DFT results

rhombohedral Bi3AsTe3S3 (R3m, no. 160), (11-20) surface plane | r2SCAN+rVV10 | surface energy: 0.5 J/m²
tetragonal GdSnTe (P4/nmm, no. 129) | Meep, on r2SCAN | wire-grid extinction ratio at 193 nm: 17.4 dB | wire-grid transmittance at 193 nm: 30 %
orthorhombic Sc3Ga3Al (Cmcm, no. 63) | DFT (r2SCAN) | resistivity at 300 K of a square wire 8 nm wide in r2SCAN: 46.2 μΩ cm
monoclinic AgMgInSe3 (Cm, no. 8) | hybrid DFT (HSE06) | lattice thermal conductivity along a at 300 K by the Boltzmann equation in HSE06: 1.88 W/(m K) | lattice thermal conductivity along b at 300 K by the Boltzmann equation in HSE06: 2.24 W/(m K) | lattice thermal conductivity along c at 300 K by the Boltzmann equation in HSE06: 1.77 W/(m K) | free path beyond which half of the heat is carried at 300 K by the Boltzmann equation in HSE06: 85.9 nm | mean lattice thermal conductivity with one isotope of each element at 300 K by the Boltzmann equation in HSE06: 1.98 W/(m K) | share of the heat-carrying phonons' scattering that is by four-phonon collisions at 300 K by the Boltzmann equation in HSE06: 28.4 %
orthorhombic Sr2Nb2O7 (strontium pyroniobate) (Cmcm, no. 63) | r2SCANh (remark: without LO-TO splitting) | highest zone-center phonon: 875 cm⁻¹; vs experiment: Sr2Nb2O7 (Cmc21): highest zone-centre phonon 864.9 cm⁻¹ (300 K, Raman scattering)
wurtzite-stannite Cu2MnSiS4 | DFT (r2SCAN) | density: 3.82 g/cm³ | energy above competing phases: -9 meV/atom | cohesive energy: 4.15 eV/atom; vs experiment: density 3.7431 g/cm³ (orthorhombic, calculated from X-ray cell)
Bi2Ge3O9 (P63/m) | hybrid DFT (HSE06) | calculated band gap: 4.7 eV
tetragonal LiGdSb2 (P4/nmm, no. 129) | DFT (r2SCAN) | density: 6.79 g/cm³ | energy above competing phases: 3 meV/atom | cohesive energy: 3.60 eV/atom | states at Fermi level: 0.20 per eV per atom
Fe2P-type Mn2P (P-62m) | DFT (r2SCAN) (remark: the magnetic order is undecided) | largest atomic moment: 3.47 μB | magnetisation: 1.29 T | size of the spin polarisation at Fermi level: 33 % | lead of parallel spins over the best other order: -26 meV per magnetic atom; vs experiment: ordered moment 1.68 μB (hexagonal, for Mn, 4.2 K, Mn II site)
orthorhombic HfZr2C3 (Immm, no. 71) | fully quasi-harmonic phonons in HSE06 (with r2SCAN's k-mesh correction) | mean linear thermal expansion at 300 K in the full quasi-harmonic approximation by HSE06: 5.9 10⁻⁶/K
Mg3In2S6 (R3) | hybrid DFT (HSE06) | lattice thermal conductivity along a at 300 K by the Boltzmann equation in HSE06: 4.50 W/(m K) | lattice thermal conductivity along b at 300 K by the Boltzmann equation in HSE06: 4.50 W/(m K) | lattice thermal conductivity along c at 300 K by the Boltzmann equation in HSE06: 5.24 W/(m K) | free path beyond which half of the heat is carried at 300 K by the Boltzmann equation in HSE06: 86.0 nm | mean lattice thermal conductivity with one isotope of each element at 300 K by the Boltzmann equation in HSE06: 4.77 W/(m K) | share of the heat-carrying phonons' scattering that is by four-phonon collisions at 300 K by the Boltzmann equation in HSE06: 8.8 %
orthorhombic Fe5Co (Cmmm, no. 65) | Meep, on r2SCAN | contrast of the mask's dense lines: 94.0 % | mask's difference in best focus between two pitches: 16.1 nm
YZnSn (P63/mmc), (10-12) surface | r2SCAN+rVV10 | work function: 4.2 eV
tetragonal Ga2GeS (I-42d, no. 122), bands: hse06, direction: fastest, kelvin: 300, field: 100, length: 50, height: 0.19 | ensemble Monte Carlo (on r2SCAN's valleys corrected by HSE06, with an input set by hand) (remark: with an input chosen by hand) | maximum drift velocity of electrons: 1.34 10⁷ cm/s | field at which electrons reach 90% of their maximum velocity: 5.1 kV/cm | fall of the electrons' velocity between the field of its maximum and twice that field: 17 % | drift velocity of electrons at 100 kV/cm: 0.91 10⁷ cm/s | mean energy of electrons at 100 kV/cm: 0.465 eV | mean velocity of electrons over their first 50 nm at 100 kV/cm: 3.01 10⁷ cm/s
CdZn4Se5 (I-4) | r2SCAN+rVV10 | magnetic moment: 0.0 μB per atom
orthorhombic Fe3Pd13 (Amm2, no. 38) | DFT (r2SCAN) | bulk modulus: 182 GPa
orthorhombic BaZr2O5 (Cmcm, no. 63) | TASK | calculated excess of the least direct gap over the band gap in TASK: 0.00 eV
α-zinc pyrovanadate (C2/c, no. 15) | derived from AMSET without the carriers' screening of phonons (r2SCAN's bands fitted to HSE06's, with spin-orbit coupling), and from the phonons' Boltzmann equation (r2SCAN) | peak figure of merit with electrons at 900 K for the lattice scaled from 300 K: 0.152
tetragonal FeCo5Ga4 (P4/mmm, no. 123), u: 6.9, double counting: fixed, bands: r2scan, kelvin: 600 | r2SCAN+DMFT at 600 K with U = 6.9 eV and a fixed double counting, paramagnetic, with an assumed rate for phonons | paramagnet's resistivity at 600 K by DMFT: 114 μΩ cm | paramagnet's Seebeck coefficient at 600 K by DMFT: -20 μV/K
cubic BaZrO3 (Pm-3m), (211) surface | r2SCAN+rVV10 | surface energy: 1.6 J/m²
rhombohedral Sn3WO6 (R-3, no. 148) | evGW0 from r2SCAN | least direct gap by evGW0: 1.81 eV
CdGe2O5 (P-1) | phonons at Γ and the response to a field (r2SCAN+rVV10) | static permittivity, as AMSET was given it: 12.7 | polar phonon's effective energy: 57 meV
tetragonal CaMg14VO16 (P4/mmm, no. 123) | r2SCAN+U (remark: without scattering by spins) | lattice thermal conductivity along a at 300 K by the Boltzmann equation in r2SCAN+U: 24.52 W/(m K) | lattice thermal conductivity along b at 300 K by the Boltzmann equation in r2SCAN+U: 24.52 W/(m K) | lattice thermal conductivity along c at 300 K by the Boltzmann equation in r2SCAN+U: 24.12 W/(m K) | lattice thermal conductivity in its best direction at 300 K by the Boltzmann equation in r2SCAN+U: 24.52 W/(m K) | mean lattice thermal conductivity with one isotope of each element at 300 K by the Boltzmann equation in r2SCAN+U: 25.04 W/(m K)
sulvanite copper niobium sulfide (P-43m, no. 215) | r2SCAN+rVV10 | density: 4.25 g/cm³ | energy above competing phases: -28 meV/atom | cohesive energy: 4.62 eV/atom
hexagonal Mg2Al3B10 (P6/mmm, no. 191) | DFT (r2SCAN) | shear modulus: 126 GPa | Young's modulus: 307 GPa
tetragonal BeZnSi2As4 (I-4, no. 82) | r2SCANh | calculated band gap: 1.9 eV
kesterite copper magnesium tin selenide | DFT (r2SCAN) | lattice thermal conductivity in its best direction at 300 K by the Boltzmann equation in r2SCAN: 4.71 W/(m K)
sillenite-type Bi12AlO20 | DFT (r2SCAN) | volume: 16 Å³ per atom
rhombohedral Bi2SeS2 (R-3m, no. 166) | r2SCAN's bands fitted to HSE06's (with spin-orbit coupling) | band gap of the bands used, in HSE06 with spin-orbit coupling: 0.62 eV
HgCrO4 (Cmcm) | DFT (r2SCAN) | density: 5.84 g/cm³ | energy above competing phases: -19 meV/atom | cohesive energy: 3.85 eV/atom; vs experiment: HgCrO4 (monoclinic): density 6.06 g/cm³ (298 K)
MoAlGe (P3212) | DFT (r2SCAN) | volume: 15 Å³ per atom
stannite-type CuZn2GaSe4 | Boltzmann equation in r2SCAN | share of the lattice thermal conductivity that is tunnelling between modes at 300 K by the Boltzmann equation in r2SCAN: 1.86 % | ratio of the best direction's lattice thermal conductivity to the worst's at 300 K by the Boltzmann equation in r2SCAN: 1.08 | lattice thermal conductivity in its worst direction at 300 K by the Boltzmann equation in r2SCAN: 9.17 W/(m K) | mean width of the phonons, as a share of their frequency, at 300 K by the Boltzmann equation in r2SCAN: 1.38 % | mean lattice thermal conductivity in r2SCAN at 300 K: 9.4 W/(m K)